Simulation summary

compound	symmetry	system	method	remark	result	measured
cesium silver antimony chloride	No. 123	P4/mmm order with 33% unlike pairs	LAK	doubtful: it includes the strain energy of another functional's geometry	energy relative to the Fm-3m ordering 58.23 meV/atom	-
tetragonal perovskite calcium manganite	-	-	PBE	-	largest atomic spin magnetic moment 2.485 Bohr magnetons	CaMnO3 (perovskite, Pnma): ordered moment 2.7 μB (for Mn, 97% of Mn as Mn4+)
sodium lutetium sulfide	No. 166	-	PET-MAD-S 1.6 (machine-learned potential)	-	wavenumber of the lowest-lying optical phonon at the Brillouin zone centre (negative if imaginary) 125.1 1/cm	-
tetragonal germanium dioxide	-	-	PBE	doubtful; without LO-TO splitting	ω_max(Γ) 786 1/cm	highest zone-centre phonon 870 cm⁻¹ (rutile, single crystal, B2g, Raman)
AlSc3N4	No. 215	+1.5% uniaxial strain along [110]	PBEsol	-	electron effective mass 0.49 m_0	-
AgLi2Sb	Fm-3m	-	MACE-MPA-0 (machine-learned potential)	-	volume 18 Å3/atom	AgLi2Sb (F-43m): volume 17.83 Å³/atom (diffraction)
Li4SrCTe	No. 160	at 6 GPa	PBE	-	change in cell volume -13.23 %	-
pyrite-type ruthenium disulfide	-	at 3 GPa	GLLB-SC	-	electron effective mass 0.42 m_0	-
Hg2STe	No. 160	-	PBEsol	-	volume 30 Å3/atom	-
Sn3Na	No. 221	-	MACE-MPA-0 (machine-learned potential)	-	wavenumber of the lowest-lying optical phonon at the Brillouin zone centre (negative if imaginary) 46.74 1/cm	-
PZT 50/50	No. 44	-	PBEsol	-	wavenumber of the lowest-lying optical phonon at the Brillouin zone centre (negative if imaginary) -67.74 1/cm; average electronic part of the relative permittivity 6.900; orientationally averaged refractive index in the long-wavelength limit 2.627	PbZr0.5Ti0.5O3 (alloy, P4mm): refractive index 2.54 (film, ellipsometry at 633 nm); PbZr0.5Ti0.5O3 (perovskite, P4mm): electronic permittivity 5.64 (film, spectroscopic ellipsometry)
Ba2Ta2O7	Fd-3m	-	PBEsol	doubtful: it includes the strain energy of another functional's geometry	E_form -2.9 eV per atom	-
ZnBeSeTe	No. 156	-	PBEsol	without LO-TO splitting	ω_max(Γ) 460 1/cm	-
InCu3	No. 164	-	WC	-	volume 14 Å3/atom	-
ZrSi3O8	No. 65	on the lattice of GeSi3O8	HSEsol	-	theoretical band gap 5.0 eV	-
Al3Pt2	No. 164	at 8 GPa	LDA	-	volume 15 Å3/atom	-
CdHgTe2	P-4m2	-	Stillinger-Weber (force field)	-	volume 34 Å3/atom	-
rock-salt tantalum carbide	-	-	PBE	-	volume 11 Å3/atom	volume 11.04 Å³/atom (diffraction)
Ge3SiO8	R-3	-0.8% uniaxial strain along [1-100]	PBEsol	-	theoretical direct gap Eg,dir 1.610 eV	-
PbSc2S4	No. 62	-1.2% biaxial strain in the (001) plane	PBEsol	-	lattice parameter along the a axis 11.44 Å; cell parameter along the b axis 3.684 Å; unit cell dimension c 13.73 Å; mass per unit volume 4.882 g/cc; average nearest-neighbor distance 2.606 Å; minimum first-shell distance around S 2.528 Å	PbSc2S4 (Pnma): a = 11.659, b = 3.753, c = 13.693 Å (diffraction, on the paper's own axes); unstrained PbSc2S4 (orthorhombic): density 4.711 g/cm³ (X-ray density)
tungsten disulfide	-	isolated sheet, +1% uniaxial strain along a shortest lattice vector	Stillinger-Weber (force field)	-	wavenumber of the lowest-lying optical phonon at the Brillouin zone centre (negative if imaginary) 276.4 1/cm	-
Ti2N2O	Cmc21	on the lattice of Ge2N2O	PBE	-	average distance from the Ti site to its 4 nearest neighbors 1.874 Å	-
Ge2SbGaTe5	P3m1	-	rev-vdW-DF2	-	lattice parameter along the a axis 4.195 Å; unit cell dimension c 16.77 Å; mass per unit volume 6.334 g/cc; average nearest-neighbor distance 2.928 Å; minimum first-shell distance around Te 2.783 Å; maximum first-shell bond length around tellurium 3.186 Å	-
TiHf4Si5	No. 71	-	r²SCAN	-	DOS within ~0.2 eV of EF 0.226 states/eV per atom	-